Task: estimate the DFT (r2SCAN) result for InGa$_2$B$_2$As$_5$ [No. 160] (P = 1.5 GPa) (remark: without LO-TO splitting).
Answer: highest zone-center phonon 632 cm⁻¹

Task: estimate the DFT-PBEsol result for Sc$_5$FeSe$_6$ [No. 162] (using the Sc$_5$FeTe$_6$ cell parameters).
Answer: density of states within about 0.4 eV of the Fermi level 0.926 states/eV per atom, spin polarisation near the Fermi level -23.10 % and largest spin moment on one atom 3.036 μB

Task: estimate the MACE-MPA-0 (machine-learned potential) result for L12 ZrPt3 [Pm-3m] (-1.5% biaxial strain in the (001) plane).
Answer: volume 16 Å³ per atom
Experiment gives unstrained ZrPt3 (Pm-3m) a volume of 15.88 Å³/atom (diffraction).

Task: estimate the DFT-PBEsol result for Sc4GeSe2O [P2/m].
Answer: volume 18 Å³ per atom

Task: estimate the rev-vdW-DF2 result for LiO2Cl [Cmcm] (at 2 GPa) (remark: doubtful: the differences between the cells may be largely numerical noise or rounding; without LO-TO splitting).
Answer: highest zone-center phonon 758 cm⁻¹

Task: estimate the r²SCAN+SOC result for MgScV$_2$N [No. 123].
Answer: formation energy -0.5 eV per atom

Task: estimate the DFT-PBEsol result for MgCdTe$_2$ [No. 115].
Answer: lowest optical phonon at the zone centre (negative if imaginary) 42.58 cm⁻¹, mean lattice thermal conductivity at 300 K 5.159 W/(m K), lattice thermal conductivity across the c axis at 300 K 5.287 W/(m K), lattice thermal conductivity along the c axis at 300 K 4.902 W/(m K) and mean lattice thermal conductivity at 300 K with a single isotope of each element 5.258 W/(m K)

Q: What does rVV10 give for ZrTa$_3$Si$_3$GeTe$_4$ [No. 8]?
A: The calculated band gap is 0.0 eV.

Task: estimate the DFT (r2SCAN) result for SrMo$_2$Si$_2$C [No. 123] (+2.4% shear deformation between [100] and [001]).
Answer: density of states within about 0.2 eV of the Fermi level 0.419 states/eV per atom, energy relative to the unstrained cell 2.722 meV/atom and shear stress 2.191 GPa

Q: What does DFT-PBEsol give for lead dioxide (PbO$_2$) [No. 12] (P = 12 GPa)?
A: The volume is 12 Å³ per atom.
When PbO2 (P42/mnm) at ambient pressure is measured, the volume is 13.88 Å³/atom (diffraction).

Task: estimate the DFT-PBEsol result for Ag2ZnSnS4 [I-4] (at 4 GPa) (remark: without LO-TO splitting).
Answer: highest zone-center phonon 357 cm⁻¹

Q: What does DFT-PBEsol give for orthorhombic yttrium orthoaluminate (P = 9 GPa) (remark: without LO-TO splitting)?
A: The highest zone-center phonon is 763 cm⁻¹.

Q: What does hybrid DFT (HSE06) give for BaSbP [No. 65] (P = 4.5 GPa)?
A: The calculated band gap is 0.0 eV.

Task: estimate the r²SCAN+D3(BJ)-ATM result for Cs$_2$PdSe$_2$ [No. 71].
Answer: formation energy -1.1 eV per atom

Q: What does PET-MAD-S 1.6 (machine-learned potential) give for RbCsZn2AsP [C2/m]?
A: The shear modulus (Hill average) is 25.65 GPa, the Young's modulus (Hill average) is 62.20 GPa, the highest zone-centre vibration of the computed cell is 315.1 cm⁻¹, the energy of mixing from RbCsZn2P2 and RbCsZn2As2 in the P-3m1 structure is 2.824 meV/atom, the Poisson's ratio (Hill average) is 0.212 and the longitudinal speed of sound in a polycrystal is 3.967 km/s.

Task: estimate the LAK result for CuSc$_3$N$_2$S$_2$ [No. 115].
Answer: volume 18 Å³ per atom